PBEsol run on δ-Ni₂Al₃ (space group P3̄m1) (remark: without LO-TO splitting) finished: top optical phonon = 380 cm-1
MACE-MPA-0 (machine-learned potential) run on tantalum niobium cobalt silicide (TaNbCo₂Si₂) (space group P4̄m2) finished: shear modulus (Hill average) = 71.02 GPa, Young's modulus (Hill average) = 190.4 GPa, elastic constant C11 = 295.5 GPa, elastic constant C12 = 153.0 GPa, elastic constant C13 = 149.1 GPa, elastic constant C33 = 298.4 GPa
PET-OMat-S (machine-learned potential) run on yttrium copper silicide (YCuSi) (space group P6̄2m) finished: shear modulus (Hill average) = 52.77 GPa, Young's modulus (Hill average) = 133.4 GPa, elastic constant C11 = 138.8 GPa, elastic constant C12 = 62.69 GPa, elastic constant C13 = 70.60 GPa, elastic constant C33 = 171.3 GPa
MACE-MPA-0 (machine-learned potential) run on Cs₂Rb₃AgO₂Te (space group Pmm2) finished: volume = 37.2 Å³/atom
PBEsol run on AgIn5S8 (space group P-42m) (remark: doubtful) finished: mean electronic relative permittivity = 6.978, mean lattice thermal conductivity at 300 K = 2.769 W/(m K), lattice thermal conductivity across the c axis at 300 K = 3.429 W/(m K), lattice thermal conductivity along the c axis at 300 K = 1.451 W/(m K), mean lattice thermal conductivity at 300 K with a single isotope of each element = 2.778 W/(m K), long-wavelength refractive index (mean over directions) = 2.642; vs experiment: AgIn5S8 (alloy, Fd-3m): thermal conductivity = 2.6 W/(m K) (300 K, absolute steady-state method)
PBEsol run on Zr3W2AlC2 (space group P3m1) finished: density of states within about 0.2 eV of the Fermi level = 0.740 states/eV per atom
r2SCAN run on intermetallic CrIr₃ (space group Pm3̄m) finished: volume = 13.8 Å³/atom
r2SCAN run on In₂SiO (space group R3̄m) (remark: doubtful) finished: density of states within about 0.2 eV of the Fermi level = 0.287 states/eV per atom
PET-OMAD-S (machine-learned potential) run on intermetallic La₃Ag₂Al (space group P3̄m1) finished: energy of formation = -0.36 eV/atom
PBEsol run on intermetallic Ti₂CuNi₃Al₂ (space group P4̄m2) finished: energy of formation = -0.57 eV/atom
r2SCAN run on intermetallic IrNiSn₄ (space group P4/mmm), at the lattice parameters of CoNiSn₄ finished: mean distance to the nearest neighbour = 2.654 Å, mean distance from the Ir site to its 8 nearest neighbours = 2.698 Å
MACE-MPA-0+D3(BJ) (machine-learned potential) run on ZrSn₂S₂Se₄ (space group P3m1) finished: shear modulus (Hill average) = 19.44 GPa, Young's modulus (Hill average) = 48.12 GPa, elastic constant C11 = 108.6 GPa, elastic constant C12 = 31.91 GPa, elastic constant C13 = 4.87 GPa, elastic constant C33 = 32.35 GPa
LAK run on calcium iridium cobalt silicide (CaIrCoSi₂) (space group I4̄m2) finished: density of states within about 0.2 eV of the Fermi level = 0.300 states/eV per atom
TASK run on sphalerite-type CdTe, +1.12% [001]/[110] shear strain finished: computed smallest direct gap = 1.877 eV; vs experiment: unstrained CdTe (zincblende, F-43m): band gap = 1.49 eV (298 K, direct)
r²SCAN+rVV10 run on intermetallic BaAuSn (space group P6₃/mmc) finished: density of states within about 0.2 eV of the Fermi level = 0.953 states/eV per atom
optB88-vdW run on lutetium copper oxide (LuCuO₂) (space group P6₃/mmc) finished: elastic constant C33 = 289.0 GPa, elastic constant C44 = 9.84 GPa, Poisson's ratio (Hill average) = 0.379